Calculated properties

* cubic cesium lead trichloride (Pm-3m): HSE06+D3 enthalpy of formation -1.71 eV atom⁻¹
* orthorhombic cesium lead tribromide (Pnma): r²SCAN (remark: of the electrons alone, at long wavelengths) n 2.00, birefringence Δn 0.0373
* scandium aluminate perovskite: revPBE+D3 K0 213 GPa [measured: bulk modulus 218 GPa (orthorhombic perovskite, 298 K)]
* dimolybdenum trisulfide (Mo₂S₃) (P2₁/m): SCAN volume per atom 16.6 Å^3/atom [measured: volume 16.48 Å³/atom (diffraction)]
* rubidium iron molybdate (RbFeMo₂O₈) (P-3m1): PBEsol highest zone-center phonon frequency with LO-TO splitting 951 cm^-1
* BaIn2O4 (P21/c): LDA volume per atom 14.2 Å^3/atom [measured: volume 14.68 Å³/atom (diffraction)]
* cubic rubidium tetrahydroborate (F-43m): B3LYP calculated Eg 7.79 eV
* CoPt₃ (Pm-3m): LDA c33 404 GPa, c44 143 GPa, c66 143 GPa [measured: C44 102 GPa (L12 ordered (Cu3Au type), single crystal, 300 K, inelastic neutron scattering)]
* Ruddlesden-Popper Sr2TiO4 (I4/mmm): r2SCAN+D3 static dielectric constant 51.0 [measured: static permittivity 39.41 (tetragonal Ruddlesden-Popper n=1, ceramic, Hakki-Coleman dielectric resonator)]
* Ni2Si (Pnma): r²SCAN lattice parameter a 4.958 Å, c-axis lattice parameter 7.002 Å [measured: a = 4.99, b = 3.72, c = 7.06 Å (diffraction, on the paper's own axes)]
* CsYCdSe3 (Cmcm): HSEsol calculated Eg 3.07 eV [measured: optical gap 2.54 eV (for light along the 11.1 Å axis, at an unstated temperature, by optical absorption, on a single crystal)]
* manganese bromide (MnBr₂) (P-3m1): r2SCAN+D3 (remark: D3 may have made this false) enthalpy of formation -1.25 eV atom⁻¹ [measured: formation enthalpy -92 kcal/mol (298 K, from Mn(s) and liquid Br2, evaluated from literature data)]